Computed values

With HSE06, we obtain for NaCl-type cadmium sulphide (+1.5% uniaxial strain along [001]) a lowest optical phonon at the zone centre (negative if imaginary) of 89.71 cm⁻¹.
With HSE06, we obtain for In2AlAsSb2 (I-4m2) (+4.5% biaxial strain in the (001) plane) a theoretical band gap of 0.25 eV.
With PET-OMAD-S (machine-learned potential), we obtain for Ge3 Mo2 Si1 (Cm) (remark: without LO-TO splitting) a highest zone-center phonon frequency of 337 cm⁻¹.
With LDA, we obtain for Ag1 La1 Se2 (P2/m) a hole mass (harmonic mean over directions) of 0.437 m_e.
With r2SCAN, we obtain for Ba1 Pd1 Si1 Sr1 (R3m) a resistivity at 300 K of 58.2 μΩ cm.
With MACE-MPA-0+D3(BJ) (machine-learned potential), we obtain for Ga3 Ge3 S2 Sb3 Se1 (P31m) (-1% uniaxial strain along [11-20]) a lowest optical phonon at the zone centre (negative if imaginary) of 31.71 cm⁻¹.
Calculations on F4 P1 Tl1 (C2) with SevenNet-l3i5 (machine-learned potential) yield a volume of 21.0 Å³ per atom.
Calculations on Sc4C3 (I-43d) with SG4 yield a formation energy of -0.51 eV per atom.
Calculations on B5 N4 P1 (Imm2) with r2SCAN yield a lowest optical phonon at the zone centre (negative if imaginary) of 317.9 cm⁻¹.
Experiment gives MgTiO3 (R-3) a longitudinal speed of sound of 8.38 km/s (ilmenite structure, polycrystal), a transverse speed of sound of 4.49 km/s (ilmenite structure, polycrystal) and a Debye temperature of 687 K (from elastic constants, from the density and sound velocities measured by Liebermann). With PET-OMAD-S (machine-learned potential), we obtain for ilmenite-type magnesium metatitanate an elastic constant C44 of 82.14 GPa, a Poisson's ratio (Hill average) of 0.278, a longitudinal speed of sound in a polycrystal of 8.535 km/s, a transverse speed of sound in a polycrystal of 4.733 km/s and an elastic Debye temperature of 724.0 K.
Experimentally, AlCl3 (hexagonal) at ambient pressure has a density of 2.44 g/cm³ (298 K). With HSE06+D3, we obtain for rhombohedral AlCl3 (R-3) (pressurized to 1.5 GPa) a lattice constant a of 5.872 Å, a lattice constant c of 17.12 Å, a density of 2.598 g/cm³, a mean distance to the nearest neighbour of 2.306 Å, a shortest distance from Cl to its first shell of neighbours of 2.306 Å and a longest distance from Cl to its first shell of neighbours of 2.307 Å.
With HSE06, we obtain for Ir3 Ni1 Ru2 Sc6 (C2/m) a density of states within about 0.4 eV of the Fermi level of 0.264 states/eV per atom and an energy of mixing from Sc2RuIr and Sc2NiIr in the P4/mmm structure of -30.54 meV/atom.
Calculations on Al2 Fe1 Rh1 (P4/mmm) with r2SCAN yield a density of states within about 0.2 eV of the Fermi level of 0.609 states/eV per atom, a mean Fermi velocity of 3.389 10⁵ m/s, a spin polarisation near the Fermi level of -66.58 % and a largest spin moment on one atom of 0.497 μB.
Calculations on Mg2ZnN2 (C2/m) with HSE06 yield a theoretical band gap of 1.72 eV.
Experimentally, MgO (Fm-3m) has a band gap of 7.8 eV (magnesia). With GW (G₀W₀@r2SCAN), we obtain for MgO (Fm-3m) a theoretical band gap of 7.75 eV.
Calculations on D022 TaNi$_{3}$ (I4/mmm) (+2.4% biaxial strain in the (100) plane) with HSE06 yield a lowest optical phonon at the zone centre (negative if imaginary) of 150.3 cm⁻¹.
With TM, we obtain for Al5 Ir1 Ti2 (C222) a formation energy of -0.48 eV per atom.
Calculations on BaMg2As2O8 (R-3) with r2SCAN (remark: without LO-TO splitting) yield a highest zone-center phonon frequency of 909 cm⁻¹.
With HSE03, we obtain for Al2 La6 O1 (Fm$\bar{3}$m) a bulk modulus of 44 GPa.
With r2SCAN, we obtain for Ti4AlGeN2 (P-6m2) a volume of 12.9 Å³ per atom.
Calculations on Al2 C2 Ta3 Zr1 (P3m1) with vdW-DF2 yield a volume of 15.8 Å³ per atom.
With AM05, we obtain for Ag2 Cu1 Si1 (P4/mmm) a density of states within about 0.2 eV of the Fermi level of 0.321 states/eV per atom and a mean Fermi velocity of 9.227 10⁵ m/s.
With HSE06, we obtain for Hf6Se5S (P-62m) a theoretical band gap of 0.00 eV.
With PBEsol, we obtain for Mn1 O2 Se2 Sr2 Zn1 (Cm) (on the lattice of Sr2MnZnO2S2) a net magnetic moment of 0.00 μB per atom.
Calculations on Lu1 O8 Sc1 V2 (I$\bar{4}$) with PET-OMat-S (machine-learned potential) yield a transverse speed of sound in a polycrystal of 2.952 km/s and an elastic Debye temperature of 441.9 K.
Calculations on Br2 Cs2 F4 Ge1 (I4/mmm) with r2SCAN yield a mean electron effective mass of 0.65 electron masses.
Calculations on delafossite YCuO$_{2}$ (R$\bar{3}$m) with HSE06 yield a volume of 15.3 Å³ per atom.
In the lab, unstrained NbAs2 (C2/m) shows a band gap of 0 eV (a metal, no gap). With HSE06, we obtain for NbAs2 (C2/m) (-3% biaxial strain in the (100) plane) a theoretical band gap of 0.00 eV.
With PBEsol, we obtain for Mg1 S2 Se1 Zn2 (P3m1) an elastic constant C13 of 41.76 GPa, an elastic constant C33 of 116.2 GPa, an elastic constant C44 of 20.99 GPa, a Poisson's ratio (Hill average) of 0.330, a longitudinal speed of sound in a polycrystal of 5.095 km/s and a transverse speed of sound in a polycrystal of 2.565 km/s.
Calculations on Ba2 Mn1 Se6 Ti1 (P$\bar{3}$m1) (+2.25% biaxial strain in the (0001) plane) with PBEsol (remark: not the ground state) yield a volume of 25.0 Å³ per atom.
Experiment gives ZrGeO4 (I41/a) at ambient pressure a highest zone-centre phonon of 802 cm⁻¹ (powder, Raman spectroscopy). With PET-OMAD-S (machine-learned potential), we obtain for scheelite-type zirconium germanate (at 15 GPa) (remark: without LO-TO splitting) a highest zone-center phonon frequency of 819 cm⁻¹.
With PBEsol, we obtain for F2 K3 N4 Rb1 (Cm) a density of states within about 0.4 eV of the Fermi level of 0.385 states/eV per atom, a highest zone-centre vibration of the computed cell of 1903 cm⁻¹ and an energy of mixing from K2N2F and Rb2N2F in the C2/m structure of 3.055 meV/atom.